Computed values

At the HSE06 hybrid DFT level, Ba2ThCu2Se5 [#12] shows a lattice constant a of 14.20 Å, a lattice constant b of 4.296 Å, a lattice constant c of 9.826 Å, a density of 6.326 g/cm³, a mean distance to the nearest neighbour of 2.664 Å and a β of the conventional cell of 115.7 °.
At the r2SCAN meta-GGA level, La7Pt28Al20Sn [#148] shows a lattice constant a of 11.33 Å and a lattice constant c of 27.02 Å.
At the r2SCAN meta-GGA level, Si5Ge2Sn3 [#44] shows a lattice constant a of 4.110 Å, a lattice constant b of 4.114 Å and a lattice constant c of 29.26 Å.
According to r2SCAN meta-GGA, Au substituting for Rh (next to 4 Ni and 8 Rh) in Rh3Ni2 [I4/mmm] (1 in 15) has a lattice constant a of 2.667 Å, a lattice constant c of 17.75 Å, a mean distance from the doped site to its 12 nearest neighbours of 2.688 Å and a change in volume per atom of 1.114 %.
According to r2SCAN meta-GGA, Ta2NbO6 [#136] has a lattice constant a of 4.946 Å and a lattice constant c of 8.693 Å.
At the r2SCAN meta-GGA level, BaPdSb2 [#63] shows a lattice constant a of 4.946 Å, a lattice constant b of 18.64 Å, a lattice constant c of 4.941 Å, a density of 7.103 g/cm³, a mean distance to the nearest neighbour of 2.933 Å and a shortest distance between two atoms of 2.687 Å. Experiment gives BaPdSb2 (Cmcm) a = 4.877, b = 18.583, c = 4.889 Å (X-ray diffraction, on the paper's own axes).
At the r2SCAN meta-GGA level, Ir substituting for Ca in K2NiF4-type Ca2SiO4 [I4/mmm] (1 in 10) shows a lattice constant a of 3.544 Å, a lattice constant c of 11.87 Å, a mean distance from the doped site to its 9 nearest neighbours of 2.508 Å and a change in volume per atom of 0.163 %.
At the DFT (PBEsol) level, the Sb_S defect in RbEuS2 [#166] (on 1 of 14 sublattice sites) shows a lattice constant a of 4.294 Å, a lattice constant c of 22.39 Å, a mean distance from the doped site to its 3 nearest neighbours of 2.517 Å and a change in volume per atom of 7.375 %.
According to r2SCAN meta-GGA, Sr3Ga4 [#71] has a lattice constant a of 4.327 Å, a lattice constant b of 4.787 Å, a lattice constant c of 19.48 Å, a density of 4.459 g/cm³, a mean distance to the nearest neighbour of 2.886 Å and a shortest distance between two atoms of 2.491 Å.
At the r2SCAN meta-GGA level, the Pb_Al defect (site 2 of 3) in Ti4TaAl5 [#123] (on 1 of 20 sublattice sites) shows a lattice constant a of 2.827 Å, a lattice constant c of 20.47 Å, a mean distance from the doped site to its 12 nearest neighbours of 2.918 Å and a change in volume per atom of 1.365 %.
At the r2SCAN+D3(BJ) level, the I_Te defect in InGa3TeSe3 [#156] (on 1 of 4 sublattice sites) shows a lattice constant a of 3.913 Å, a lattice constant c of 16.51 Å, a mean distance from the doped site to its 3 nearest neighbours of 2.782 Å and a change in volume per atom of -0.171 %.
At the r2SCAN meta-GGA level, V3Ru [Cmcm] shows a lattice constant a of 5.965 Å, a lattice constant b of 8.386 Å, a lattice constant c of 4.207 Å, a density of 8.013 g/cm³, a mean distance to the nearest neighbour of 2.540 Å and a shortest distance between two atoms of 2.536 Å.
At the r2SCAN meta-GGA level, hexagonal Pd2Ge [P-62m] shows a lattice constant a of 6.677 Å, a lattice constant c of 3.514 Å, a density of 10.48 g/cm³, a mean distance to the nearest neighbour of 2.528 Å and a mean distance from Pd to its 4 nearest neighbours of 2.587 Å. Experimentally, it has a = 6.712, c = 3.408 Å (Fe2P type) and a density of 10.69 g/cm³ (Fe2P type, X-ray density).
According to r2SCAN meta-GGA, Sn3Ge2Si [#8] has a lattice constant a of 14.21 Å, a lattice constant b of 4.303 Å, a lattice constant c of 6.103 Å, a density of 5.214 g/cm³, a mean distance to the nearest neighbour of 2.526 Å and a β of the conventional cell of 115.3 °.
According to r2SCAN meta-GGA, SrNi2Ga2 [Fddd] has a lattice constant a of 5.774 Å, a lattice constant b of 10.39 Å, a lattice constant c of 12.42 Å, a density of 6.137 g/cm³, a mean distance to the nearest neighbour of 2.522 Å and a shortest distance between two atoms of 2.353 Å.
At the HSE06+D3 level, Si2Te2I [#2] shows a lattice constant a of 6.843 Å, a lattice constant b of 7.559 Å, a lattice constant c of 8.122 Å, a density of 3.986 g/cm³, a mean distance to the nearest neighbour of 2.433 Å and a mean spacing of the layers of 7.784 Å.